Simulation summary

Q: What does DFT (PBEsol) give for the InGaNAs(11-20) surface (No. 156) (3.7 Å film)?
A: The electron affinity (EA) is 3.61 eV.

Q: What does PBEsol+D3(BJ) give for the antifluorite dimagnesium germanide(111) surface (11.1 Å film)?
A: The valence band maximum below the vacuum level is 2.92 eV.

Task: estimate the PBE+D3(BJ) result for As_S in VMoS2Te2 (No. 187) (12.5% As).
Answer: unit-cell parameter a 3.347 Å, unit-cell parameter c 12.50 Å, average bond length at the dopant site (3 nearest neighbors) 2.461 Å and atomic volume change ΔΩ/Ω0 2.749 %

Q: What does DFT (PBE) give for the NaCl-type scandium monobismuthide(110) surface (14.7 Å film)?
A: The WF is 4.03 eV.

Q: What does DFT-LDA give for a (110)-cut slab of LiAg2Ge (about 9 Å thick)?
A: The WF is 4.50 eV.

Task: estimate the DFT (PBEsol) result for the (010) surface of SnSi4C2Ge3 (Cm) (7.3 Å film).
Answer: valence band maximum below the vacuum level 4.75 eV

Q: What does DFT (PBE) give for Al3InSbAs3 (R3m)?
A: The average volume per atom is 26.5 Å^3/atom.

Task: estimate the MS2 result for a sheet of SnSSe (P63mc) (4 layers).
Answer: calculated smallest direct gap 1.078 eV

Q: What does DFT (PBE) give for neutral V_Hf in HfZrO4 (hafnium zirconate) (No. 88) (24-atom cell)?
A: The net spin magnetization integrated over the cell is 4 μ_B and the maximum spin magnetic moment on a single atom is 0.808 μ_B.

Task: estimate the HSE06@PBE result for a two-dimensional (2D) nanosheet of In4Se3S (No. 12) (1 layer).
Answer: calculated electronic band gap 2.38 eV

Q: What does HSE06@PBE give for a sheet of Hf3S4Se2 (C2/m) (2 layers)?
A: The electron affinity (EA) is 4.77 eV.

Q: What does DFT (PBEsol) give for Pb substituting for In in CaIn2 (Cmcm) (under +1% of biaxial strain in the (10-10) plane, 6.25% Pb)?
A: The unit-cell parameter a is 4.923 Å, the b-axis lattice constant is 8.467 Å, the unit-cell parameter c is 7.714 Å, the average bond length at the dopant site (10 nearest neighbors) is 3.298 Å and the atomic volume change ΔΩ/Ω0 is 0.887 %.

Q: What does EAM (force field) give for the Cu4Al3(100) surface (No. 12) (12.7 Å film)?
A: The surface energy σ is 1.46 J/m^2.

Q: What does hybrid DFT (HSE06) give for Hg_In in Cs6InAs3 (No. 11) (1 in 4)?
A: The calculated gap between the highest occupied and lowest unoccupied levels is 0.587 eV, the net spin magnetization integrated over the cell is 1 μ_B and the maximum spin magnetic moment on a single atom is 0.164 μ_B.

Q: What does DFT-LDA give for LaRhO3 (Pnma)?
A: The unit-cell parameter a is 5.712 Å, the b-axis lattice constant is 7.778 Å, the unit-cell parameter c is 5.384 Å, the ρ is 8.048 g/cc, the average nearest-neighbour interatomic distance is 2.088 Å and the minimum interatomic distance is 2.018 Å.
Experiment gives it a = 5.7, b = 7.897, c = 5.524 Å (294 K, diffraction, on the paper's own axes) and a density of 7.866 g/cm³ (perovskite, from unit-cell volume).

Q: What does DFT (PBE) give for InAlN2 (No. 156)?
A: The calculated electronic band gap is 0.33 eV.
Experimentally, Al0.5In0.5N (alloy, wurtzite, P63mc) has an optical gap of 2.56 eV (film, sputtered on sapphire, degenerate n-type 10^20-10^21 cm-3, Burstein-Moss shifted).

Task: estimate the HSEsol result for ScCuS2 (No. 156).
Answer: calculated smallest direct gap 2.634 eV
In experiments on it, the smallest direct gap is 2.3 eV (optical absorption).

Task: estimate the DFT (PBE) result for the bcc elemental chromium(110) surface (8.0 Å film) (remark: doubtful).
Answer: surface energy σ 3.40 J/m^2
In experiments on Cr (Im-3m), the mean surface energy is 2.3 J/m² (solid-vapor, at the melting point).

Q: What does DFT (PBE) give for Sn2Se3S (R-3m)?
A: The effective mass of electrons is 0.31 m0.

Q: What does DFT (PBE) give for Cd_Ga (site 4 of 4) in Ga2AlAs3 (No. 1) (1 in 8)?
A: The unit-cell parameter a is 4.077 Å, the b-axis lattice constant is 7.081 Å, the unit-cell parameter c is 10.85 Å, the average bond length at the dopant site (4 nearest neighbors) is 2.609 Å and the atomic volume change ΔΩ/Ω0 is 1.486 %.

Task: estimate the r2SCAN+SOC result for the L12 Ag3In(111) surface (12.2 Å film) (remark: doubtful: it includes the strain energy of another functional's geometry).
Answer: surface energy σ 0.73 J/m^2

Q: What does DFT (PBEsol) give for a neutral Ta vacancy in Li2TaNbO6 (R3) (40-atom cell)?
A: The net spin magnetization integrated over the cell is 5 μ_B and the maximum spin magnetic moment on a single atom is 1.029 μ_B.

Q: What does DFT (PBEsol) give for the CuPt-type InAlP2(11-20) surface (8.1 Å film)?
A: The electron affinity (EA) is 4.11 eV.

Q: What does DFT (PBE) give for the Al2AsSb(11-20) surface (No. 160) (6.3 Å film)?
A: The average nearest-neighbour interatomic distance is 2.526 Å, the slab thickness between the outermost nuclei is 4.956 Å and the minimum interatomic distance is 2.450 Å.

Task: estimate the DFT (PBE) result for the Nb2AsP(010) surface (No. 7) (4.8 Å film).
Answer: average nearest-neighbour interatomic distance 2.534 Å, slab thickness between the outermost nuclei 4.094 Å and minimum interatomic distance 2.451 Å

Task: estimate the DFT (PBE) result for S_N (site 2 of 4) in WMoN2 (No. 156) (1 in 16).
Answer: unit-cell parameter a 2.884 Å, unit-cell parameter c 11.63 Å, average bond length at the dopant site (6 nearest neighbors) 2.321 Å and atomic volume change ΔΩ/Ω0 2.767 %

Task: estimate the PET-OMat-S (machine-learned potential) result for ScAlBr4Cl2 (No. 2).
Answer: formation energy from the elements -1.59 eV per atom

Q: What does revTPSS give for SrPbZrRuO6 (No. 82)?
A: The calculated electronic band gap is 0.00 eV.

Q: What does DFT (PBEsol) give for P_S in ZnS (zinc(II) sulfide) (No. 44) (under +0.75% of biaxial strain in the (110) plane, 6.25% P)?
A: The unit-cell parameter a is 3.768 Å, the b-axis lattice constant is 3.818 Å, the unit-cell parameter c is 5.399 Å, the average bond length at the dopant site (4 nearest neighbors) is 2.292 Å and the atomic volume change ΔΩ/Ω0 is -0.019 %.

Task: estimate the DFT (r2SCAN) result for a neutral Li interstitial in GaAl3N4 (Cm) (32-atom cell, from the pure elements) (remark: doubtful: it includes the strain energy of another functional's geometry).
Answer: formation energy 3.50 eV

Q: What does DFT (PBEsol) give for RuNiGe2 (No. 4) (remark: doubtful)?
A: The electronic DOS in a window of about ±0.2 eV centered on the Fermi energy is 0.209 states/eV per atom.

Task: estimate the DFT (PBEsol) result for neutral V_Al in L21-Ni2TiAl (32-atom cell, from the pure elements).
Answer: formation energy 3.44 eV